compound & symmetry & case & measured & method & remark & ρ(300 K) [μΩ-cm] \\
\hline
WMoC2 & Imm2, no. 44 & - & - & GGA-PBEsol & - & 9.2 \\
hexagonal MoP & - & +0.75% [1-100] uniaxial strain & - & GGA-PBEsol & - & 10.3 \\
fluorite-type PtGa2 & Fm-3m, no. 225 & - & resistivity 19.05 μΩ cm (single crystal, 293 K, four-probe) & r²SCAN & - & 10.9 \\
B20 PtAl & P213 & - & resistivity 51 μΩ cm (cubic chiral B20 (FeSi type), single crystal, 300 K, electrical transport) & GGA-PBEsol & - & 24.8 \\
NaTl-type LiZn & Fd-3m & - & - & GGA-PBEsol & - & 7.0 \\
TiZr2N3 & P-3m1, no. 164 & - & - & GGA-PBEsol & - & 16.6 \\
AlB2-type TiB2 & - & - & resistivity 9 μΩ cm (298 K, probably sintered sample) & r²SCAN & - & 6.9 \\
W3Re & P4_2/mmc, no. 131 & - & - & GGA-PBEsol & - & 39.4 \\
HfRuNiSi2 & I-4m2, no. 119 & - & - & GGA-PBEsol & - & 20.0 \\
hcp Sc & P6_3/mmc, no. 194 & pressurized to 4.5 GPa & Sc (α, P63/mmc) at ambient pressure: resistivity 56.2 μΩ cm (298 K) & r²SCAN & - & 54.3 \\
β-CuPd & - & - & resistivity 5.48 μΩ cm (polycrystal, 295 K, resistometry) & r²SCAN & doubtful & 3.7 \\
B2 ScRu & Pm-3m, no. 221 & - & - & r²SCAN & - & 6.7 \\